First-principles data

Q: What does r2SCAN give for F6 Mo1 V1 in P4/mmm, No. 123 (P4/mmm order with 67% unlike pairs)?
A: The average DOS within approximately ±0.4 eV of the Fermi level is 0.430 states/eV per atom, the DOS spin polarization near E_F is 100 % and the maximum site-projected spin moment is 2.341 Bohr magnetons.

Task: estimate the PBEsol result for Hf1 Nb1 Sb1 Zr1 in I4/mmm, No. 139.
Answer: elastic constant C33 231.3 GPa, elastic constant C44 69.74 GPa, VRH Poisson's ratio 0.281, longitudinal sound velocity v_l (polycrystalline) 4.745 km s⁻¹, polycrystalline transverse sound velocity 2.618 km s⁻¹ and Θ_D (elastic) 318.7 K

Q: What does r2SCAN give for Co1 Sc2 Ta1 in Imm2, No. 44?
A: The longest Co–X distance (X = first-shell neighbor) is 2.867 angstrom.

Q: What does MVS give for manganese aluminum boride MAB phase (+2% uniaxial strain along [001])?
A: The calculated E_gap is 0.00 eV.
When unstrained Mn2AlB2 (Cmmm) is measured, the band gap is 0 eV (metallic, no gap).

Q: What does PBEsol give for KIBr in Cm?
A: The formation energy per atom is -1.25 eV/atom.

Q: What does PBEsol+DMFT give for Fe2 Ni3 Pd2 in C2/m, No. 12 (-0.8% biaxial strain in the (001) plane)?
A: The largest local d moment surviving at long times in the paramagnet is 2.573 Bohr magnetons and the instantaneous d-shell moment (maximum over sites) is 2.786 Bohr magnetons.

Task: estimate the PBEsol result for Ga2 In1 N6 Sc3 in Amm2, No. 38 (+1% biaxial strain in the (001) plane).
Answer: V/N 12.8 Å^3/atom

Task: estimate the SCAN result for Al1 Bi1 Ga1 N1 in Pmn21, No. 31.
Answer: average DOS within approximately ±0.2 eV of the Fermi level 0.291 states/eV per atom

Task: estimate the SCAN result for C5H12Te4 in I-4.
Answer: conduction-band effective mass 0.99 mₑ

Q: What does OFR2 give for Bi1 Th1 in R-3m, No. 166 (-1% uniaxial strain along [0001])?
A: The V/N is 30.2 Å^3/atom.

Task: estimate the AM05 result for Hf1 Mn2 Zn3 in P4/mmm, No. 123.
Answer: net magnetic moment μ 0.00 Bohr magnetons per atom

Task: estimate the Stillinger-Weber (force field) result for ordered Cd0.8Hg0.2S0.2Te0.8 in R3m, No. 160.
Answer: isotropic shear modulus μ (Hill approximation) 21.05 GPa, Hill Young's modulus E_H 54.76 GPa, elastic constant C11 76.08 GPa, elastic constant C12 31.88 GPa, elastic constant C13 29.19 GPa and elastic constant C33 79.77 GPa

Task: estimate the r2SCAN result for Fe2 Mn2 Pd3 in Imm2, No. 44 (+6.75% shear strain between [100] and [010]) (remark: doubtful: it relaxed to a cell whose proportions differ from the given one's by over 8%).
Answer: net magnetic moment μ 2.06 Bohr magnetons per atom

Task: estimate the PBEsol result for Ag2 Cu1 Fe1 O8 P2 in P-4, No. 81 (+3% uniaxial strain along [001]).
Answer: maximum site-projected spin moment 3.542 Bohr magnetons, E_strained − E_unstrained 0.270 meV/atom and axial stress under uniaxial loading (tensile positive) 0.209 GPa

Q: What does RPA@r²SCAN give for Si1 V2 in I4/mcm, No. 140?
A: The formation energy per atom is -0.43 eV/atom.

Q: What does r²SCAN+rVV10 give for Ag3 F3 O3 Se1 in R3, No. 146?
A: The formation energy per atom is -0.87 eV/atom.